DFT results

Formula & Space group & Case & Functional & Remark & Average volume per atom [Å^3/atom] & experiment \\
\hline
PtCrF$_6$ & P$\bar{1}$ & NM calculation & PBEsol & - & 14.1 & - \\
Co$_2$B (dicobalt boride) & I4/mcm & - & r²SCAN & doubtful & 8.6 & volume = 8.85 Å³/atom (diffraction) \\
Bi$_2$TeSe$_2$ & C2/m & - & rev-vdW-DF2 & - & 31.0 & Bi2TeSe2 (R-3m): volume = 29.43 Å³/atom (diffraction) \\
SnZnCl$_6$ & P3 & - & PET-MAD-S 1.6+D3(BJ) (machine-learned potential) & - & 23.4 & - \\
Ag3AlB8 & P6/mmm & - & r²SCAN & - & 10.1 & - \\
InGaAl8As4P6 & Pm & - & r²SCAN & - & 21.9 & - \\
MoFe2Ni5 & I4/mmm & - & r²SCAN & doubtful & 11.4 & - \\
Au$_2$RbPSe$_4$ & I222 & ε$_{biax}$ = +0.75% in the (001) plane & HSE06 & - & 31.2 & - \\
AuNaKRbF$_6$ & F$\bar{4}$3m & - & SOGGA & - & 16.1 & - \\
MoReO$_6$ & P4/mmm & - & r²SCAN & - & 13.5 & - \\
PdO$_2$F$_5$ & P1 & - & rev-vdW-DF2 & - & 12.6 & - \\
langasite-type Sr$_3$Al$_3$Si$_2$NbO$_{14}$ & - & - & PBEsol & - & 12.7 & - \\
GaMnPd$_2$ & Fm$\bar{3}$m & at 5 gigapascals & MACE-MPA-0 (machine-learned potential) & - & 14.5 & - \\
Cr$_3$V$_3$Ge$_2$ & R32 & - & PBEsol & - & 12.2 & - \\
NiPt$_2$Si$_3$ & R3m & ε$_{biax}$ = -1% in the (11$\bar{2}$0) plane & PET-MAD-S 1.6 (machine-learned potential) & - & 15.3 & - \\
Zn$_2$Pb$_4$Se$_5$Te & P3m1 & - & BEEF-vdW & - & 35.3 & - \\
Mg$_2$Sn$_3$Se$_2$Te$_3$ & Immm & ε$_{biax}$ = +0.75% in the (001) plane & PBEsol & - & 27.6 & - \\
AlIn$_3$P$_3$As & P3m1 & ε$_{biax}$ = -2.25% in the (0001) plane & HSE06 & - & 24.1 & - \\
Sb$_3$S$_3$O & P6$_3$/m & - & LDA & - & 23.2 & - \\
Ni$_2$ScSi$_3$ & I4/mmm & - & PET-MAD-S 1.6 (machine-learned potential) & - & 14.0 & - \\
Pd5Pt & P-62m & - & r2SCAN-L & - & 15.4 & - \\
TaPb$_2$ScO$_6$ & P4/mmm & - & PET-MAD-S 1.6 (machine-learned potential) & - & 13.4 & - \\
CuAu-ordered GaP$_{0.5}$As$_{0.5}$ & - & ε$_{biax}$ = -2% in the (001) plane & LDA & - & 20.6 & - \\
Bi$_4$Rh$_3$CoP$_4$ & P1 & ε$_{biax}$ = -2% in the (100) plane & PBEsol & - & 18.3 & - \\